Computed values

monoclinic Co₂Pt₂PdMn₂Ni in C2/m by DFT (r2SCAN) => heat of formation -0.30 eV atom⁻¹
InAlAs2 in P3m1, -2% biaxial strain in the (11-20) plane by evGW0@r2SCAN => calculated band gap 1.61 eV
C14H18Ag2Cl4N2 in C2/m by HISS => calculated band gap 1.44 eV
monoclinic Fe₂CoMn₃ in P2/m, -1% (010) biaxial strain by MEAM (force field) => volume per atom 11.7 Å3/atom
tetragonal CdHgZn₂S₄ in I-42m by DSH => calculated minimum direct band gap 2.313 eV
monoclinic Sr₂In₂O₂S₃ in C2/m by DFT (r2SCAN) => heat of formation -1.85 eV atom⁻¹
cubic PuSn in Fm-3m by DFT (LDA) (remark: not the ground state) => highest spin magnetic moment among all atomic sites 4.845 μ_B
rhombohedral C₄Cl₃CoO₄Pb in R3, keeping the C₄Cl₃CoO₄Sn lattice by LDA+U => calculated band gap 1.60 eV
tetragonal Cd₅OTe₄ in I-4m2, -2.4% strain applied along the [001] axis by hybrid DFT (HSE06) => calculated minimum direct band gap 1.366 eV
rhombohedral SnPbAs₂ in R3m by r2SCAN+rVV10 => heat of formation 0.03 eV atom⁻¹
monoclinic tetradecafluoropentacene (C₂₂F₁₄) in C2/m, 4 GPa by HSE06+D3 => calculated minimum direct band gap 3.054 eV; vs experiment: C22F14 (P21/c): band gap 2.5 eV (film, 10 nm)
triclinic Sr₁₀N₄SeS₃ in P1, -2% (010) biaxial strain by DFT (r2SCAN) => effective mass of electrons 0.32 m_e
monoclinic PbSnSTe in P2₁/m by DFT (r2SCAN) => effective mass of electrons 0.18 m_e
hexagonal Zr₆AuBi₂ in P-62m by DFT (PBEsol) (remark: without LO-TO splitting) => highest Γ-point phonon frequency 203 cm⁻¹
HfZrV6Ge4 in Amm2 by PET-OMat-S (machine-learned potential) => compression modulus 156 GPa
tetragonal La₂MnZnAs₂S₂ in P-4m2, +0.5% (100) biaxial strain by DFT (PBEsol) => magnetization M 0.00 μ_B/atom
tetragonal Fe₄CoPdNi₂ in I4/mmm by TASK => density of electronic states g(E) within roughly 0.2 eV on either side of the Fermi level 0.748 states/eV per atom, spin polarization near the Fermi level -67.79 %, highest spin magnetic moment among all atomic sites 3.056 μ_B
cubic Cu₉NTe₃ in Pm-3m by DFT (PBEsol) => volume per atom 15.3 Å3/atom
rhombohedral Cs₃TlF₄ in R3m by DFT (PBEsol) => calculated minimum direct band gap 4.582 eV
trigonal MnCo₄Pd in P3m1 by PET-OMat-S (machine-learned potential) => compression modulus 196 GPa
NiOF3 in C2/m, -2.4% uniaxial strain along [010] by r2SCAN+rVV10 => first-shell F bond distance (max.) 2.016 Å, average transverse strain 0.818 %
rock salt dipotassium disulfide by DFT (PBEsol) => volume per atom 31.5 Å3/atom
TiCu2Zn in P4/mmm, on the lattice of MnCu2Zn by hybrid DFT (HSE06) => calculated band gap 0.00 eV
tetragonal Mg₃Co₄Ga in P4/mmm, keeping the Mg₃Rh₄Ga lattice by DFT (PBEsol) => polycrystalline transverse sound velocity 2.823 km s⁻¹, elastic Debye temperature θ_D 384.1 K
cubic NbCoNiAl in F-43m, (001) plane strained biaxially by -1.5%, remaining dimensions unchanged by DFT (PBEsol) => nearest-neighbor distance averaged over all atoms 2.530 Å, minimum first-shell distance around Ni 2.530 Å, first-shell Ni bond distance (max.) 2.530 Å
tetragonal Ta₂Pt₉Ni in P4/mmm by vdW-DF-cx => calculated band gap 0.00 eV
tetragonal MnFe₄Pt₄Ni in P4mm by DFT (PBEsol) => magnetization M 1.69 μ_B/atom
trigonal Li₃AcAs₂ in P-3m1 by N12-SX => calculated minimum direct band gap 1.314 eV, direction-averaged hole mass m_h (harmonic mean) 0.322 m_e
orthorhombic Mg₂PtPd₃ in Cmmm, +1.5% (001) biaxial strain by HSE12s => density of electronic states g(E) within roughly 0.2 eV on either side of the Fermi level 0.262 states/eV per atom, E_strained − E_unstrained 1.089 meV atom⁻¹, mean in-plane stress σ_∥ (positive = tensile) 0.946 GPa
orthorhombic W₂Pd₂AgAu in Imma by DFT (r2SCAN) => heat of formation -0.02 eV atom⁻¹
orthorhombic CBrN in Pmmn, 1.5 GPa by rVV10 (remark: without LO-TO splitting) => highest Γ-point phonon frequency 2159 cm⁻¹
Mn2CoAl3 in P4/mmm by DFT (PBEsol) => magnetization M 0.75 μ_B/atom